DFT results

When cubic Na3AsSe3 (space group P213) ((001) biaxial strain, ε = +1.2%) is calculated with PBEsol, the calculated lowest direct bandgap is 2.002 eV.
When tetragonal SrCaZr2O6 (space group I-42m) (-1% [001] uniaxial strain) is calculated with HSE06@PBE, the calculated lowest direct bandgap is 5.764 eV.
We ran PBE0@PBE on alpha-HfNBr (under 4 GPa pressure) and found that its calculated lowest direct bandgap is 3.965 eV.
When tetragonal YSiGeNbS8 (space group I-4m2) is calculated with HSE06@PBE, the calculated lowest direct bandgap is 1.891 eV.
When orthorhombic ordered Sn0.5Ge0.5Se (space group Pmc21) ((001) biaxial strain, ε = +1.5%) is calculated with GW (G0W0 from PBEsol), the calculated lowest direct bandgap is 1.182 eV.
We ran PBE+D3(BJ) on beta-Si3N4 ((0001) biaxial strain, ε = +2%) and found that its calculated lowest direct bandgap is 4.547 eV. When unstrained Si3N4 (cubic spinel, Fd-3m) is measured, the band gap is 4.8 eV (powder, soft X-ray absorption and emission spectroscopy).
When monoclinic Ge8SSe3Te4 (space group C2/m) is calculated with HSE06@PBE, the calculated lowest direct bandgap is 0.390 eV.
We ran r2SCAN on ScSbO3 (space group R-3) and found that its calculated lowest direct bandgap is 3.340 eV.
We ran PBE0@PBE on rhombohedral TlBiS2 (space group R-3m) and found that its calculated lowest direct bandgap is 1.407 eV. Experimentally, it has a band gap of 0.4 eV.
When trigonal ordered Mg0.5Zn0.5O (space group P3m1) ((0001) plane strained biaxially by +1.5%, remaining dimensions unchanged) is calculated with HSE06@PBE, the calculated lowest direct bandgap is 3.608 eV. In the lab, Mg0.5Zn0.5O (alloy, P63mc) shows a band gap of 4.5 eV (film).
When Na3LiCl4 (space group P-43m) is calculated with GW (G0W0 from PBEsol), the calculated lowest direct bandgap is 7.963 eV.
We ran HSE06 on rhombohedral BiScO3 (space group R3m) and found that its calculated lowest direct bandgap is 4.612 eV.
When monoclinic ordered Hf0.25Ti0.75O2 (space group P2/m) ((001) biaxial strain, ε = -1.5%) is calculated with LAK, the calculated lowest direct bandgap is 2.650 eV.
When a sheet of Bi6SSe2Te6 is calculated with HSE06, the calculated lowest direct bandgap is 1.719 eV.
We ran GW (G0W0 from PBE) on trigonal LaYO3 (space group P3m1) ((0001) biaxial strain, ε = -3.6%) and found that its calculated lowest direct bandgap is 6.091 eV.
We ran LDA on orthorhombic CaSrTi2O6 (space group Amm2) ((001) biaxial strain, ε = -2%) and found that its calculated lowest direct bandgap is 2.378 eV.
When orthorhombic HfSn2GeO8 (space group Pmmm) ((100) plane strained biaxially by +1.6%, remaining dimensions unchanged) is calculated with PBE0@PBE, the calculated lowest direct bandgap is 3.456 eV.
When As2SiMoO8 (space group Pm) is calculated with rev-vdW-DF2, the calculated lowest direct bandgap is 1.647 eV.
We ran PBE+D3(BJ) on tetragonal ordered Mg0.5Hg0.5S (space group P-4m2) ((001) biaxial strain, ε = -1.2%) and found that its calculated lowest direct bandgap is 1.144 eV.
We ran HSE06@PBE on Ga3AlP4 (space group Amm2) and found that its calculated lowest direct bandgap is 2.287 eV.
We ran HSE06@PBE on trigonal ordered ZnSe0.5Te0.5 (space group P3m1) ([1-100]–[0001] shear strain: +3%) and found that its calculated lowest direct bandgap is 1.347 eV. In the lab, unstrained ZnSe0.5Te0.5 (alloy, F-43m) shows a band gap of 2.12 eV.
We ran PBE+D3(BJ) on orthorhombic MgSnO2 (space group Imma) (under uniaxial strain of +1.5% in the [010] direction, other dimensions fixed) and found that its calculated lowest direct bandgap is 1.796 eV.
When trigonal Si3P4 (space group P31c) is calculated with HSE06@PBE, the calculated lowest direct bandgap is 1.418 eV.
When KNaI2 (space group R-3m) (-1.5% biaxial strain in the (0001) plane) is calculated with GW (G0W0 from PBE), the calculated lowest direct bandgap is 5.932 eV.
When Na2PdF6 (space group Fm-3m) is calculated with r2SCAN, the calculated lowest direct bandgap is 2.488 eV.
We ran HSE06@PBE on trigonal BAl2N3 (space group P3m1) and found that its calculated lowest direct bandgap is 5.434 eV.
We ran r2SCAN on wurtzite ZnTe and found that its calculated lowest direct bandgap is 1.888 eV. Experimentally, ZnTe (P63mc) has a band gap of 2.3 eV (nanostructure, micro-photoluminescence of single nanowires at room temperature).
When triclinic LiGaMo2O8 (space group P-1) ((010) biaxial strain, ε = -1.2%) is calculated with r²SCAN+SOC, the calculated lowest direct bandgap is 3.871 eV.
When tetragonal ZrO2 (space group P42/nmc) ([110]–[001] shear strain: +2.25%) is calculated with GW (G0W0 from LDA), the calculated lowest direct bandgap is 5.895 eV. Experimentally, ZrO2 (tetragonal, P42/nmc) has a smallest direct gap of 5.87 eV (film, nanostructure, 5 nm layers in Al2O3 nanolaminate, Al2O3 absorption subtracted, optical transmission and reflection).
We ran PBEsol0 on cubic ordered CsI0.5Br0.5 (space group Fm-3m) and found that its calculated lowest direct bandgap is 5.863 eV.
We ran PBE+D3+SOC on hexagonal NaSnN (space group P63mc) (-2% [0001] uniaxial strain) and found that its calculated lowest direct bandgap is 1.302 eV.
When orthorhombic-I HfO2 (space group Pbca) ((001) biaxial strain, ε = +1.6%) is calculated with HSE06@PBE, the calculated lowest direct bandgap is 5.845 eV. In the lab, unstrained HfO2 (phase not stated) shows a smallest direct gap of 5.9 eV.